{"formula": "orthorhombic TlPbI3 (thallium lead triiodide)", "sg": "Cmcm", "xc": "SCAN", "lattice constant a [Å]": 4.634, "lattice constant b [Å]": 15.124, "lattice constant c [Å]": 11.855, "measured": "a = 4.622, b = 14.871, c = 11.814 Å (295 K, powder X-ray diffraction, on the paper's own axes)"}
{"formula": "monoclinic K3Cr2P3S12", "sg": "P2_1/c", "case": "on the r2SCAN+rVV10 structure", "xc": "PBE0", "calculated band gap [eV]": 3.84}